{"formula": "Hf2Ti2PdCu", "sg": "Cmmm", "xc": "DFT-r2SCAN", "D(E) averaged from about 0.2 eV below to about 0.2 eV above EF [states/eV per atom]": 0.601}
{"formula": "Mg2CuAlTe4", "sg": "I-42m", "xc": "MACE-MPA-0 (machine-learned potential)", "bulk elastic modulus [GPa]": 43}
{"formula": "Au3Ga3Se4Te2", "case": "sheet", "xc": "DFT (LDA)", "remark": "doubtful: it includes the strain energy of another functional's geometry", "ΔEf [eV per atom]": -0.12}
{"formula": "monoclinic SnPt3S8", "sg": "C2/m, no. 12", "case": "+2.4% biaxial strain in the (100) plane, other dimensions held", "xc": "r2SCAN+rVV10", "ΔE vs. the undeformed cell [meV/atom]": 16.02, "average of the two in-plane principal stresses (tension taken as positive) [GPa]": 5.214}
{"formula": "YMnNi4", "sg": "F-43m", "xc": "DFT-r2SCAN", "calculated Eg [eV]": 0.00}
{"formula": "rhombohedral Mo3CrN4", "sg": "R-3m, no. 166", "xc": "DFT-PBEsol", "remark": "doubtful", "ΔEf [eV per atom]": -0.38}
{"formula": "orthorhombic W2Co3PtNi2", "sg": "Pmm2, no. 25", "case": "on the lattice of Fe2Co3PtNi2", "xc": "MACE-MPA-0 (machine-learned potential)", "Voigt–Reuss–Hill shear modulus [GPa]": 147.8, "Hill-averaged Young's modulus [GPa]": 383.1, "Poisson's ratio νH in the Hill approximation": 0.296, "speed of sound (longitudinal, polycrystalline) [km s⁻¹]": 5.862, "aggregate shear-wave velocity VS [km s⁻¹]": 3.155, "θD^el [K]": 458.3}
{"formula": "tetragonal Sr5Pt2Sn", "sg": "I4/mcm, no. 140", "xc": "SevenNet-l3i5 (machine-learned potential)", "remark": "without LO-TO splitting", "ω_max(Γ) [cm⁻¹]": 126}
{"formula": "Cs2RbFe2F7", "sg": "I4/mmm", "xc": "PBE+U", "largest on-site spin moment [Bohr magnetons]": 3.770}
{"formula": "Sb2InSn", "sg": "P4/mmm", "case": "-2% biaxial strain in the (001) plane", "xc": "HISS", "average of the two in-plane principal stresses (tension taken as positive) [GPa]": -3.846}
{"formula": "triclinic Be2SnPbPAs3", "sg": "P1, no. 1", "xc": "DFT-r2SCAN", "calculated Eg [eV]": 0.19}
{"formula": "monoclinic C6HI2N3O6", "sg": "C2, no. 5", "case": "at 1.5 GPa", "xc": "TASK", "calculated Eg [eV]": 2.24}
{"formula": "monoclinic Nb10W", "sg": "C2/m, no. 12", "xc": "DFT-r2SCAN", "density [g/cm3]": 9.451, "mean nearest-neighbour (NN) spacing [angstrom]": 2.811, "unit-cell edge length a [angstrom]": 13.52, "unit cell dimension b [angstrom]": 4.663, "lattice parameter c [angstrom]": 7.143, "lattice parameter β (conventional cell) [degrees]": 119.7}
{"formula": "tetragonal CaSr3Pd", "sg": "I4mm, no. 107", "xc": "DFT-PBEsol", "bulk elastic modulus [GPa]": 18}
{"formula": "Cu3Au-type Pt3Sn", "case": "+1% uniaxial strain along [111]", "xc": "DFT-PBEsol", "cell volume per atom [Å^3/atom]": 16.1, "expt.": "unstrained Pt3Sn (Pm-3m): volume = 16.00 Å³/atom (diffraction)"}
{"formula": "tetragonal Na2TlNbO4", "sg": "I-42m, no. 121", "xc": "DFT-r2SCAN", "calculated Eg [eV]": 3.87}
{"formula": "Ru3Co3Ni", "sg": "I4mm", "case": "-4.5% biaxial strain in the (001) plane", "xc": "DFT-PBEsol", "remark": "doubtful", "D(E) averaged from about 0.2 eV below to about 0.2 eV above EF [states/eV per atom]": 1.328}
{"formula": "tetragonal BaIrGa6", "sg": "P4/mmm, no. 123", "xc": "DFT (LDA)", "remark": "doubtful: it includes the strain energy of another functional's geometry", "ΔEf [eV per atom]": -0.45}
{"formula": "Nb2RhCo3", "sg": "R-3m", "xc": "DFT-r2SCAN", "remark": "doubtful: the average over energy may be far from the value at the Fermi level itself, and can even change the other way", "D(E) averaged from about 0.2 eV below to about 0.2 eV above EF [states/eV per atom]": 1.478}
{"formula": "trigonal SnVMoS6", "sg": "P3m1, no. 156", "case": "at 1 GPa", "xc": "PBEsol+DMFT", "max. long-lived d moment (PM state) [Bohr magnetons]": 0.731, "highest instantaneous on-site magnetic moment of the d electrons [Bohr magnetons]": 1.889, "ratio of the quasiparticle effective mass to the band mass": 1.599}
{"formula": "tetragonal Y2Co5P2", "sg": "P4/mmm, no. 123", "xc": "PET-OMat-S (machine-learned potential)", "elastic stiffness constant C44 [GPa]": 86.93, "Poisson's ratio νH in the Hill approximation": 0.238, "speed of sound (longitudinal, polycrystalline) [km s⁻¹]": 5.720, "aggregate shear-wave velocity VS [km s⁻¹]": 3.353, "θD^el [K]": 457.6}
{"formula": "BaZrO3", "sg": "P21/m", "xc": "DFT-HSE06", "calculated minimum direct energy gap [eV]": 5.045, "expt.": "BaZrO3 (cubic perovskite, Pm-3m): smallest direct gap = 4.86 eV (UV-visible transmittance)"}
{"formula": "tetragonal UAg2Si2", "sg": "P4/nmm, no. 129", "xc": "DFT-r2SCAN", "D(E) averaged from about 0.2 eV below to about 0.2 eV above EF [states/eV per atom]": 0.536, "spin polarization P close to the Fermi level [%]": 34.79, "largest on-site spin moment [Bohr magnetons]": 2.601}
{"formula": "triclinic ordered FeSbSe0.75S0.25", "sg": "P1, no. 1", "case": "at 5 GPa", "xc": "DFT-PBEsol", "effective mass of electrons [m0]": 0.83}
{"formula": "tetragonal TaNbSe5", "sg": "P4/nmm, no. 129", "xc": "DFT (LDA)", "cell volume per atom [Å^3/atom]": 28.0}
{"formula": "orthorhombic C2N2Te2", "sg": "P212121, no. 19", "xc": "DFT-PBEsol", "calculated Eg [eV]": 1.84}
{"formula": "PbHg4S3Te2", "sg": "I4/mmm", "xc": "MACE-MPA-0 (machine-learned potential)", "wavenumber of the lowest-lying optical phonon at the Brillouin zone centre (negative if imaginary) [cm⁻¹]": -60.88}
{"formula": "rhombohedral Bi2Se3", "sg": "R-3m", "case": "+1% uniaxial strain along [11-20]", "xc": "B3PW91", "calculated minimum direct energy gap [eV]": 1.264, "expt.": "unstrained Bi2Se3 (R-3m): optical gap = 0.29 eV (295 K, onset of interband absorption in infrared transmittance)"}
{"formula": "Hf2Te", "sg": "C2/m", "case": "+1% biaxial strain in the (001) plane", "xc": "DFT-HSE06", "calculated Eg [eV]": 0.00}
{"formula": "hexagonal UCoGa", "sg": "P-62m, no. 189", "case": "+2.4% biaxial strain in the (0001) plane", "xc": "DFT-r2SCAN", "remark": "doubtful", "total magnetic moment per atom [μB/atom]": 0.52, "expt.": "unstrained UCoGa (P-62m): saturation moment per atom = 0.1867 μB (1.8 K, spontaneous magnetisation along c)"}
{"formula": "Mn3FePt2", "sg": "P4/mmm", "case": "on the lattice of Mn3FeNi2", "xc": "DFT-PBEsol", "D(E) averaged from about 0.2 eV below to about 0.2 eV above EF [states/eV per atom]": 1.036, "spin polarization P close to the Fermi level [%]": 12.68, "largest on-site spin moment [Bohr magnetons]": 3.350, "magnetocrystalline anisotropy K per atom (K > 0 for an easy axis) [meV/atom]": 0.286, "MCA energy density (+ easy axis, − easy plane) [MJ/m³]": 4.012, "orbital magnetic moment of the most magnetic element [Bohr magnetons]": 0.026}
{"formula": "tetragonal FeCo2Ni", "sg": "I-4m2, no. 119", "case": "+1.6% biaxial strain in the (001) plane, other dimensions held", "xc": "HISS", "calculated Eg [eV]": 0.00}